1. Fe3CoMn2 (P4/mmm): MEAM (force field) average volume per atom 11.9 Å^3/atom
2. orthorhombic ordered Zn0.5Hg0.5S0.25Se0.5Te0.25 (Pmm2, #25): DFT (r2SCAN) average volume per atom 26.4 Å^3/atom
3. Ti3Ir2NiAl3 (P-62m), +1.5% biaxial strain in the (0001) plane: DFT (PBEsol) average volume per atom 14.7 Å^3/atom
4. Ca2SnTe3 (Immm), +1% uniaxial strain along [010]: DFT-LDA average volume per atom 30.9 Å^3/atom
5. Hg2SnGeP4 (I-4): DFT (r2SCAN) average volume per atom 23.9 Å^3/atom
6. monoclinic sodium ozonide (P2_1, #4): MACE-MPA-0 (machine-learned potential) average volume per atom 15.0 Å^3/atom; vs observed: NaO3 (Imm2): volume 13.33 Å³/atom (diffraction)
7. cubic ordered Sr0.5Ca0.5Sc2O4 (F-43m, #216): rigid-ion Morse (force field) average volume per atom 14.0 Å^3/atom
8. orthorhombic In5As3SO2 (Pmm2, #25): DFT (r2SCAN) average volume per atom 26.3 Å^3/atom
9. Cu6Te3Se (R3): DFT (PBEsol) average volume per atom 18.3 Å^3/atom
10. tetragonal CdLiPSe4 (I-4, #82): DFT (r2SCAN) average volume per atom 27.2 Å^3/atom
11. trigonal Pb2GeSSe5 (P3m1, #156): r²SCAN+rVV10 average volume per atom 23.8 Å^3/atom
12. C (Fd-3m), +2.4% biaxial strain in the (110) plane: DFT-LDA average volume per atom 5.8 Å^3/atom; vs observed: unstrained C (Fd-3m): volume 5.67 Å³/atom (323 K, diffraction)